chalcopyrite AgGaS2 / PBEsol (remark: doubtful) / mean electronic relative permittivity: 7.594 / long-wavelength refractive index (mean over directions): 2.756; vs measured: electronic permittivity 5.7 (chalcopyrite), refractive index 2.4 (chalcopyrite)
hexagonal Al5C3N (P63mc), +0.5% [11-20] uniaxial strain / r²SCAN+D3(BJ)-ATM / mean electronic relative permittivity: 6.487 / long-wavelength refractive index (mean over directions): 2.547
orthorhombic Ba3Br2Cl4 (Amm2) / r²SCAN+D3(BJ)-ATM / mean electronic relative permittivity: 3.190 / long-wavelength refractive index (mean over directions): 1.786
monoclinic Ba2Ag5BiS6 (C2/m) / r2SCAN / mean electronic relative permittivity: 7.620 / long-wavelength refractive index (mean over directions): 2.760
hexagonal SrHOI (P63mc) / LDA / mean electronic relative permittivity: 3.554 / long-wavelength refractive index (mean over directions): 1.885 / birefringence (extraordinary less ordinary index): -0.012
monoclinic La2HfZrO7 (Cm) / r²SCAN+D3(BJ)-ATM / mean electronic relative permittivity: 3.556 / long-wavelength refractive index (mean over directions): 1.886
orthorhombic BaMgF4 (Cmc21) / r²SCAN+D3(BJ)-ATM / mean electronic relative permittivity: 2.226 / long-wavelength refractive index (mean over directions): 1.492; vs measured: refractive index 1.439 (at 1060 nm, least principal value)
rhombohedral NaAgYInI6 (R3) / r2SCAN / mean electronic relative permittivity: 4.508 / long-wavelength refractive index (mean over directions): 2.123
alpha-cristobalite AlPO4 / r2SCAN / mean electronic relative permittivity: 2.148 / long-wavelength refractive index (mean over directions): 1.466; vs measured: AlPO4 (P3221): electronic permittivity 2.32 (in the basal plane, optical value quoted from Weber's handbook); AlPO4 (berlinite, P3121): refractive index 1.524 (mean of ordinary and extraordinary indices, wavelength not clearly stated)
trigonal BaLuO6Br (P312), constrained to the BaLuO6I lattice / PBEsol (remark: doubtful) / mean electronic relative permittivity: 4.120 / long-wavelength refractive index (mean over directions): 2.030
monoclinic Na4H2O2BrCl (Pm) / r²SCAN+D3(BJ) / mean electronic relative permittivity: 2.482 / long-wavelength refractive index (mean over directions): 1.575
SrCaN12 (F222) / PBEsol / mean electronic relative permittivity: 3.128 / long-wavelength refractive index (mean over directions): 1.768
orthorhombic Ba2InAlO5 (Imma) / r2SCAN / mean electronic relative permittivity: 3.769 / long-wavelength refractive index (mean over directions): 1.941
monoclinic K3NaH2O2Cl2 (Pm) / r²SCAN+D3(BJ) / mean electronic relative permittivity: 2.282 / long-wavelength refractive index (mean over directions): 1.511
PbCu2SiSe2Te2 (C2) / PBEsol (remark: doubtful) / mean electronic relative permittivity: 16.03 / long-wavelength refractive index (mean over directions): 4.003
tetragonal GaAl3P2Sb2 (P-4m2), uniaxial strain ∥ [001]: +2%, transverse dimensions constant / PBEsol (remark: doubtful) / mean electronic relative permittivity: 11.54 / long-wavelength refractive index (mean over directions): 3.397
tetragonal CdZn3O4 (P-4m2) / r2SCAN (remark: doubtful) / mean electronic relative permittivity: 5.336 / long-wavelength refractive index (mean over directions): 2.310
cubic BeS (F-43m), constrained to the BeSe lattice / HLE16 / mean electronic relative permittivity: 4.274 / long-wavelength refractive index (mean over directions): 2.067 / birefringence (extraordinary less ordinary index): 0.000
Si4SeS5O2 (P1) / PBEsol / mean electronic relative permittivity: 4.737 / long-wavelength refractive index (mean over directions): 2.176
Li2HfBr6 (R-3) / r2SCAN / mean electronic relative permittivity: 3.397 / long-wavelength refractive index (mean over directions): 1.843 / birefringence (extraordinary less ordinary index): -0.120
Rb4SeTe (R-3m) / r²SCAN+D3(BJ) / mean electronic relative permittivity: 3.178 / long-wavelength refractive index (mean over directions): 1.783 / birefringence (extraordinary less ordinary index): 0.001
orthorhombic Na3TlI4 (Cmmm) / r²SCAN+D3(BJ) / mean electronic relative permittivity: 3.731 / long-wavelength refractive index (mean over directions): 1.932
monoclinic GaSc2Al2N5 (C2) / PBEsol / mean electronic relative permittivity: 5.996 / long-wavelength refractive index (mean over directions): 2.449
orthorhombic Be2SiCN4 (I212121) / BLYP / mean electronic relative permittivity: 4.495 / long-wavelength refractive index (mean over directions): 2.120